Simulation summary

mercuric sulfide (space group Pmmn), in the unit cell of HgSe
functional: DFT-HSE06
calculated smallest direct gap: 0.774 eV
expt.: unstrained HgS (P3121): band gap 2.0 eV (red form)

GaYO₃ (space group R32)
functional: DFT-PBEsol
volume: 12.0 Å³ per atom

Hf2MoPd (space group Cmmm)
functional: DFT-HSE06
volume: 18.2 Å³ per atom

SnZrTe₄ (space group I-4), in the unit cell of TiSnTe₄
functional: DFT-r2SCAN
mean distance to the nearest neighbour: 2.759 Å
mean distance from the Zr site to its 4 nearest neighbours: 2.756 Å

PbZrSr₂O₆ (space group Pm)
functional: DFT-HSE06
calculated band gap: 3.21 eV

SnZrBa₂O₆ (space group Fm-3m)
functional: DFT-HSE06
calculated band gap: 5.94 eV
expt.: BaZr0.5Sn0.5O3 (alloy, Pm-3m): band gap 4.2 eV (UV-vis diffuse reflectance at room temperature)

VTiGeSi₃ (space group C2)
functional: DFT-r2SCAN
resistivity at 300 K: 15.4 μΩ cm

GaInCaTe₄ (space group I-4)
functional: M05-2X
calculated band gap: 3.50 eV

ThLaN₂I (space group P2₁/m), P = 2 GPa
functional: DFT-HSE06
volume: 25.0 Å³ per atom

Ru₆Nb₃TaLa₂ (space group I4mm)
functional: PET-OMat-S (machine-learned potential)
shear modulus (Hill average): 51.83 GPa
Young's modulus (Hill average): 138.9 GPa
highest zone-centre vibration of the computed cell: 244.1 cm⁻¹
Poisson's ratio (Hill average): 0.340
longitudinal speed of sound in a polycrystal: 4.584 km/s
transverse speed of sound in a polycrystal: 2.259 km/s

GaInPAs (space group R3m), -1.5% (0001) biaxial strain
functional: DFT-HSE06
strain normal to the (0001) plane: 0.762 %

MgRb₂CsBr₅ (space group Immm), -1.5% (100) biaxial strain
functional: mBEEF
energy relative to the unstrained cell: 2.369 meV/atom
mean in-plane stress, positive in tension: -0.593 GPa

ordered SrTe₀.₂₅S₀.₇₅ (space group Pm-3m)
functional: vdW-DF3-opt1
longitudinal speed of sound in a polycrystal: 4.680 km/s
transverse speed of sound in a polycrystal: 2.755 km/s
elastic Debye temperature: 295.2 K

Zn₂HgCdSe₄ (space group P-42m)
functional: DFT-PBEsol
remark: without LO-TO splitting
highest zone-center phonon frequency: 203 cm⁻¹

ordered MoS₀.₂₅Te₁.₇₅ (space group P3m1), [0001] axis strained uniaxially by -2%
functional: DFT (LDA)
volume: 22.4 Å³ per atom

gadolinium disilicate (space group C2/m)
functional: r2SCAN+SOC
largest spin moment on one atom: 6.732 μB
largest orbital moment on one atom, in size: 0.004 μB